First-principles data

Crystal; Symmetry; Case; Functional; Result; expt.
monoclinic PbCdCl4; P2/m; -; rev-vdW-DF2; "ρ_calc 4.608 g/cm3; mean NN distance 2.715 angstrom; unit cell dimension a 5.743 angstrom; lattice constant b 4.026 angstrom; unit-cell parameter c 7.194 angstrom; cell angle beta (conventional cell) 91.57 °"; -
YN; P-6m2; -; GGA-PBEsol; "ρ_calc 5.943 g/cm3; mean NN distance 2.438 angstrom; unit cell dimension a 3.316 angstrom; unit-cell parameter c 3.019 angstrom; min. NN distance for Y 2.438 angstrom"; YN (phase not stated): density = 5.9 g/cm³ (theoretical density, cubic)
Cu6AlBi; Pmm2; -; r²SCAN; "ρ_calc 9.130 g/cm3; mean NN distance 2.543 angstrom; unit cell dimension a 4.175 angstrom; lattice constant b 5.800 angstrom; unit-cell parameter c 4.636 angstrom; average Al-site bond length (12 nearest neighbors) 2.644 angstrom"; -
CsCl-type TiZn; -; -; GGA-PBEsol; "ρ_calc 6.322 g/cm3; mean NN distance 2.683 angstrom; unit cell dimension a 3.098 angstrom; average Ti-site bond length (8 nearest neighbors) 2.683 angstrom"; a = 3.146 Å (B2 (CsCl type))
monoclinic Sc2O3; C2/m; -; r²SCAN; "ρ_calc 3.809 g/cm3; mean NN distance 2.032 angstrom; unit cell dimension a 11.82 angstrom; lattice constant b 3.152 angstrom; unit-cell parameter c 6.755 angstrom; cell angle beta (conventional cell) 107.2 °"; Sc2O3 (Ia-3): density = 3.864 g/cm³ (powder, given as specific gravity)
LaCu; Pm-3m; -; GGA-PBEsol; "ρ_calc 7.267 g/cm3; mean NN distance 3.109 angstrom; unit cell dimension a 3.590 angstrom; average Cu-site bond length (8 nearest neighbors) 3.109 angstrom"; -
rhombohedral HfSi4C5; R3m; -; GGA-PBE; "ρ_calc 5.043 g/cm3; mean NN distance 1.926 angstrom; unit cell dimension a 3.172 angstrom; unit-cell parameter c 39.77 angstrom; average Hf-site bond length (4 nearest neighbors) 2.116 angstrom"; -
trigonal PbSiAs2; P3m1; -; GGA-PBEsol; "ρ_calc 6.012 g/cm3; mean NN distance 2.530 angstrom; unit cell dimension a 4.366 angstrom; unit-cell parameter c 6.443 angstrom; average As-site bond length (8 nearest neighbors) 3.076 angstrom"; -
tetragonal Rb5PI2; P4/mmm; -; GGA-PBEsol; "ρ_calc 2.434 g/cm3; mean NN distance 3.526 angstrom; unit cell dimension a 6.113 angstrom; unit-cell parameter c 13.00 angstrom; average I-site bond length (5 nearest neighbors) 3.517 angstrom"; -
B2 ScCu; Pm-3m; -; GGA-PBEsol; "ρ_calc 5.436 g/cm3; mean NN distance 2.782 angstrom; unit cell dimension a 3.212 angstrom; average Cu-site bond length (8 nearest neighbors) 2.782 angstrom"; a = 3.256 Å (diffraction)
pyrite-type PdSe2; -; biaxially strained by -1.5% in the (110) plane; r²SCAN; "ρ_calc 7.312 g/cm3; mean NN distance 2.454 angstrom; shortest bond length from Pd to its first coordination sphere 2.574 angstrom; maximum first-shell Pd–neighbour separation r_max 2.666 angstrom; lattice strain Δd/d0 of the (110) planes 2.065 %"; unstrained PdSe2 (distorted pyrite-type orthorhombic, Pbca): density = 6.77 g/cm³
tetragonal MgO2; I41/amd; -; GGA-PBE; "ρ_calc 2.438 g/cm3; mean NN distance 1.997 angstrom; unit cell dimension a 3.955 angstrom; unit-cell parameter c 9.806 angstrom; min. NN distance for Mg 1.997 angstrom"; MgO2 (Pa-3): density = 3.3 g/cm³